Calculated properties

## PbGe (F-43m)
revPBE results
volume: 34 Å³ per atom

## GaAl2N3 (Cm), Cm order with 39% unlike pairs
PET-OMAD-S (machine-learned potential) results
volume: 11 Å³ per atom

## AlGa₂YN₄ (Pm), ε_[100] = -1.6%, uniaxial
DFT-PBEsol results
volume: 12 Å³ per atom

## MoTeO6 (Pmn21), -1% biaxial strain in the (010) plane
rev-vdW-DF2 results
volume: 12 Å³ per atom

## CuP₂SbSe₆ (P3̄1c)
PBE+D3(BJ) results
volume: 23 Å³ per atom

## Zr₂HfSe₆ (Immm)
DFT-PBE results
volume: 24 Å³ per atom

## cubic ZnSe
r²SCAN+D3(BJ)+SOC results
volume: 22 Å³ per atom
expt.: volume = 22.76 Å³/atom (diffraction)

## VTaIn₂O₈ (Amm2), ε_[010] = +1.2%, uniaxial
MACE-MPA-0 (machine-learned potential) results
volume: 15 Å³ per atom

## C (R3̄m), (0001)-plane biaxial strain: -1.6%
GFN1-xTB (tight binding) results
volume: 8 Å³ per atom
expt.: unstrained C (Fd-3m): volume = 5.67 Å³/atom (293 K, diffraction)

## WHfTe₈ (P422), (001)-plane biaxial strain: -2.25%
MACE-MPA-0 (machine-learned potential) results
volume: 29 Å³ per atom

## AlBNP (P6̄m2), (0001)-plane biaxial strain: +2%
PBE+D3(BJ) results
volume: 15 Å³ per atom

## tetragonal TiPbO₃ (P4mm)
DFT-PBEsol results
volume: 13 Å³ per atom
expt.: volume = 12.66 Å³/atom (90 K, diffraction)

## ordered Ge₀.₂₅Si₀.₇₅ (P4̄m2), (100)-plane biaxial strain: +1%
DFT-PBE results
volume: 22 Å³ per atom

## rock-salt GeTe
DFT (r2SCAN) results
volume: 27 Å³ per atom
expt.: volume = 27.16 Å³/atom (diffraction)

## AlY₆N₇ (C2/m)
DFT-PBE results
volume: 14 Å³ per atom

## In₃PAsSb (Cm)
DFT-PBE results
volume: 31 Å³ per atom

## willemite-II Si₃N₄
DFT-PBE results
volume: 10 Å³ per atom
expt.: Si3N4 (P63/m): volume = 10.39 Å³/atom (150 K, diffraction)

## ZnHgCdSe₃ (P3m1)
DFT-PBEsol results
volume: 26 Å³ per atom

## Heusler Co₂MnSi (Fm3̄m)
DFT-PBEsol results
volume: 11 Å³ per atom
expt.: volume = 11.09 Å³/atom (diffraction)

## HfV₂TaSi₄ (Pmmm), pressurized to 4 GPa
DFT-PBEsol results
volume: 14 Å³ per atom

## HfSiO₄ (F4̄3m), (001)-plane biaxial strain: -0.8%
DFT-PBE results
volume: 23 Å³ per atom
expt.: unstrained HfSiO4 (I41/amd): volume = 10.73 Å³/atom (diffraction)

## Cu₂Rh (P3̄m1)
vdW-DF-cx results
volume: 12 Å³ per atom

## Rh₃MoZr₂ (R3̄m), (0001)-plane biaxial strain: -3%
DFT-PBE results
volume: 16 Å³ per atom

## Co2Cu (P-3m1), +1.5% biaxial strain in the (0001) plane
PET-OMat-S (machine-learned potential) results
volume: 11 Å³ per atom

## ZrAl₂BaO₆ (R32), pressurized to 4.5 GPa
PET-OMAD-S (machine-learned potential) results
volume: 11 Å³ per atom

## AlZr (P-6m2)
DFT-PBEsol results
volume: 19 Å³ per atom

## ReW (P3m1), pressurized to 16 GPa
DFT-PBE results
volume: 15 Å³ per atom

## WMo (Cmmm), -3% biaxial strain in the (100) plane
MACE-MPA-0 (machine-learned potential) results
volume: 15 Å³ per atom

## Nb₃N₂O₃ (Cmc2₁)
MACE-MPA-0 (machine-learned potential) results
remark: doubtful: it relaxed to a cell whose proportions differ from the given one's by over 8%
volume: 13 Å³ per atom

## NiPt₂IrSi₄ (Pm), (100)-plane biaxial strain: -0.75%
DFT-PBE results
volume: 14 Å³ per atom

## ZnCd₂BeSe₄ (Pm), (100)-plane biaxial strain: +1.5%
revPBE results
volume: 26 Å³ per atom

## Pt₂FeMn (I4̄m2)
DFT-PBEsol results
remark: not the ground state
volume: 14 Å³ per atom